DFT results

GaIn₄N₅ (space group No. 82) ((001)-plane biaxial strain: +2.4%) was studied in HSE12, where its calculated band gap equals 1.1 eV. In experiments on Ga0.2In0.8N (alloy, P63mc), the band gap is 0.98 eV (film, 10 K, photoluminescence).
Within AM05, Mg2SSe (space group I-42d) is found to have a V/N of 25 Å^3/atom.
Within DFT-HSE06, CoFeCrYC (space group No. 47) ((001)-plane biaxial strain: -3%) is found to have a calculated band gap of 0.0 eV.
Within DFT-r2SCAN, Pd₉MnV₂ (space group No. 123) is found to have a net magnetization of 0.6 μ_B/atom.
Within MACE-MPA-0 (machine-learned potential), In₂Cu₂PtCoZr₂ (space group No. 115) is found to have a Voigt–Reuss–Hill shear modulus of 43.45 GPa, a modulus of elasticity (Hill average) of 117.4 GPa, a C11 of 206.2 GPa, a C12 of 64.50 GPa, a C13 of 120.3 GPa and a C33 of 161.9 GPa.
Within MACE-MPA-0 (machine-learned potential), Sn₂MoS₃Se₃ (space group No. 146) (remark: doubtful: it includes the strain energy of another functional's geometry) is found to have a formation enthalpy of -0.4 eV per atom.
Ag₅FI₄ (space group No. 139) was studied in WC, where its V/N equals 26 Å^3/atom.
Within PET-OMAD-S+D3(BJ) (machine-learned potential), SnGe₃P₄ (space group No. 6) is found to have a V/N of 21 Å^3/atom.
Within DFT-PBEsol, AlNi₆Fe₅ (space group No. 71) is found to have a unit-cell parameter a of 3.532 Å, a lattice constant b of 7.031 Å, a c of 10.53 Å, a mass density of 8.359 g cm⁻³ and a mean nearest-neighbour (NN) spacing of 2.446 Å.
SnAu₃ (space group No. 225) was studied in DFT-PBEsol, where its V/N equals 19 Å^3/atom.
Si₃Ge₇ (space group No. 119) was studied in DFT (LDA), where its calculated band gap equals 0.4 eV.
15R-carborundum (sheared by +2.25% between the [112̄0] and [11̄00] axes) was studied in GFN1-xTB (tight binding), where its orientationally averaged effective hole mass (harmonic average) equals 1.020 m₀, its strain energy E_s equals 2.448 meV/atom and its τ equals 3.087 GPa. Experiment gives unstrained SiC (4H, P63mc) a hole mass of 1 m_e (300 K).
Within AM05, FeGa3 (space group P42/mnm) (remark: doubtful: it includes the strain energy of another functional's geometry) is found to have a formation enthalpy of -0.3 eV per atom. In the lab, FeGa3 (P42/mnm) shows a formation enthalpy of -99.2 kJ/mol (powder, 298 K, direct synthesis calorimetry).
Ge₄SnS₄Te (space group No. 160) was studied in MACE-MPA-0 (machine-learned potential) (remark: doubtful: it relaxed to a cell whose proportions differ from the given one's by over 8%; without LO-TO splitting), where its top zone-centre optical mode equals 253 cm-1.
PdTeO₃ (space group No. 11) (+2% (001) biaxial strain, out-of-plane dimension fixed) was studied in HSE12, where its photon energy at which the absorption coefficient reaches 10 μm⁻¹ equals 3.867 eV, its optical reflectivity at a wavelength of 589 nm equals 14.61 %, its n at 589 nm equals 2.238, its extinction coefficient k at 589 nm equals 0.000, its n at 193 nm equals 2.525 and its extinction coefficient k at 193 nm equals 1.525.
Ba₉Ge₄O (space group No. 87) (+0.5% uniaxial strain parallel to [001]) was studied in DFT-PBEsol, where its strain energy E_s equals 0.115 meV/atom and its stress along the uniaxial loading direction (positive for tension) equals 0.224 GPa.
Within AM05, GaPbBi2 (space group Fm-3m) is found to have a V/N of 28 Å^3/atom.
Within DFT-PBEsol, NiCo₃Lu₂Si₄ (space group No. 21) is found to have a calculated band gap of 0.0 eV.
AgOsTaO₆ (space group No. 149) (+2% (0001) biaxial strain, out-of-plane dimension fixed) was studied in DFT-HSE06, where its electronic DOS in a window of about ±0.2 eV centered on the Fermi energy equals 0.071 states/eV per atom, its spin polarization P close to the Fermi level equals 100 % and its largest single-site spin moment (m_max) equals 1.685 μB.
Within DFT-HSE06, Cu2B2S3Se (space group C2) (C2 order with 42% unlike pairs) is found to have a calculated band gap of 2.7 eV.
Within r2SCAN-L, CdHg2Zn2S5 (space group R3m) (remark: doubtful: it includes the strain energy of another functional's geometry) is found to have a formation enthalpy of -0.6 eV per atom.
Sr2ZrIrO6 (space group C2/m) (at 6 GPa) was studied in MS-B86bl, where its net magnetization equals 0.1 μ_B/atom.
HfBaSb₂O₈ (space group No. 12) ((001)-plane biaxial strain: +1.5%) was studied in DFT-HSE06, where its V/N equals 18 Å^3/atom.
Ni₄Pd₃Pt (space group No. 139) was studied in DFT-PBEsol, where its calculated band gap equals 0.0 eV.